Simulation summary

With PBEsol, we obtain for ScCuOS (R$\bar{3}$m, no. 166) a directional harmonic mean hole mass ⟨1/m$_h$*⟩⁻¹ of 0.738 m_0, a Hill shear modulus of 58.24 GPa, an isotropic Young's modulus in the Voigt–Reuss–Hill (VRH) scheme of 153.0 GPa, an elastic constant C$_{11}$ of 203.5 GPa and an elastic constant C$_{12}$ of 112.6 GPa.
Calculations on Nb$_2$PtAu (I4/mmm, no. 139) with PET-OMat-S (machine-learned potential) yield a Hill shear modulus of 81.88 GPa, an isotropic Young's modulus in the Voigt–Reuss–Hill (VRH) scheme of 215.5 GPa, an elastic constant C$_{11}$ of 250.4 GPa, an elastic constant C$_{12}$ of 161.4 GPa, an elastic constant C$_{13}$ of 159.5 GPa and an elastic constant C$_{33}$ of 299.6 GPa.
Calculations on Nb3In (Pm-3n) (-0.5% biaxial strain in the (110) plane) with LDA yield a N(E) within ~0.2 eV of E$_F$ of 1.500 states/eV per atom and a half-trace of the in-plane stress tensor (compression negative) of 0.007 GPa.
Calculations on Ti$_2$Rh (I4/mmm, no. 139) (-2.4% biaxial strain parallel to (001)) with HISS yield a softest optical mode frequency at q = 0 (negative if unstable) of 187.7 1/cm.
Calculations on TiNiCuAl (F$\bar{4}$3m, no. 216) (+0.5% biaxial strain parallel to (001)) with HSE12s yield a mean atomic volume of 13.0 Å³ per atom.
Calculations on anatase TiO$_2$ (+4.5% [100]/[001] shear strain) with PET-MAD-S 1.6 (machine-learned potential) yield an elastic strain energy of 2.941 meV atom⁻¹ and a τ of 1.952 GPa.
With r2SCAN, we obtain for Ti$_2$GaN (R$\bar{3}$m, no. 166) (+2.25% [1$\bar{1}$00]/[0001] shear strain) a softest optical mode frequency at q = 0 (negative if unstable) of 126.4 1/cm.
With MACE-MPA-0+D3(BJ) (machine-learned potential), we obtain for H (I4/mmm, no. 139) (at a pressure of 1 GPa) a mean atomic volume of 9.5 Å³ per atom.
Calculations on ordered In$_{0.8}$Ga$_{0.2}$Sb (Imm2, no. 44) (+1.2% biaxial strain parallel to (001)) with PET-OMAD-S (machine-learned potential) yield a mean atomic volume of 33.7 Å³ per atom.
Calculations on Ti$_2$RhPtGa$_2$ (P$\bar{6}$m2, no. 187) with LDA yield a mean atomic volume of 14.2 Å³ per atom.
Calculations on AgAlSnTe$_4$ (I$\bar{4}$, no. 82) with r2SCAN+D3(BJ)-ATM+SOC yield a mean atomic volume of 33.2 Å³ per atom.
With PET-OMat-S (machine-learned potential), we obtain for MnRhF$_6$ (R$\bar{3}$, no. 148) (at the lattice parameters of CoRhF$_6$) a softest optical mode frequency at q = 0 (negative if unstable) of 124.9 1/cm.
With PET-MAD-S 1.6 (machine-learned potential), we obtain for rock-salt HfN (Fm$\bar{3}$m, no. 225) (-1.2% uniaxial strain parallel to [111]) a mean atomic volume of 11.6 Å³ per atom. Experiment gives unstrained HfN (Fm-3m) a volume of 11.53 Å³/atom (diffraction).
With MS2, we obtain for RbAsS2 (No. 9) (remark: doubtful: it includes the strain energy of another functional's geometry) an E$_{form}$ of -0.70 eV per atom.
Calculations on YMn2In (No. 160) with MACE-MPA-0 (machine-learned potential) yield a bulk modulus K of 79 GPa.
Calculations on Ba3NF3 (P21/m) with PET-MAD-S 1.6 (machine-learned potential) yield a softest optical mode frequency at q = 0 (negative if unstable) of 44.05 1/cm.
With PBEsol, we obtain for NaBiTi$_2$O$_6$ (P4mm, no. 99) (remark: without LO-TO splitting) a highest-frequency Γ mode without LO–TO splitting of 790 1/cm.
Calculations on Rb$_4$Sn$_3$GeSb$_2$Bi$_2$ (Cm, no. 8) with optB88-vdW (remark: doubtful: it includes the strain energy of another functional's geometry) yield an E$_{form}$ of -0.38 eV per atom.
Calculations on Ba$_2$AgO$_2$F (R$\bar{3}$m, no. 166) with PBEsol yield a long-wavelength refractive index n$_∞$ averaged over polarisation directions of 1.936 and a refractive index difference n$_e$ − n$_o$ of -0.102.
With PET-OMAD-S (machine-learned potential), we obtain for ordered Sr$_2$Sb$_{0.5}$As$_{0.5}$ (Cmcm, no. 63) a mean atomic volume of 34.0 Å³ per atom.
With HSE06, we obtain for L11 PdAg (R$\bar{3}$m, no. 166) a mean atomic volume of 16.4 Å³ per atom.
Calculations on Rb$_2$Pb$_2$S$_3$ (C2/m, no. 12) with PBEsol yield a directional harmonic mean hole mass ⟨1/m$_h$*⟩⁻¹ of 0.533 m_0, a Hill shear modulus of 6.93 GPa, an isotropic Young's modulus in the Voigt–Reuss–Hill (VRH) scheme of 18.01 GPa, a maximum phonon frequency at Γ (simulation cell) of 247.6 1/cm, a Poisson's ratio (Voigt–Reuss–Hill average) of 0.299 and a polycrystalline longitudinal elastic wave velocity v$_l$ of 2.240 km s⁻¹.
Calculations on BaSrGaGe (Amm2, no. 38) with HSE12s (remark: without LO-TO splitting) yield a highest-frequency Γ mode without LO–TO splitting of 179 1/cm.
Calculations on TiNbSe$_4$ (P2/m, no. 10) (+2% biaxial strain parallel to (001)) with r2SCAN+D3(BJ) yield a longest Ti bond length in the first coordination shell of 2.580 angstrom and an out-of-plane strain ε$_⊥$ for the (001) orientation of -1.054 %.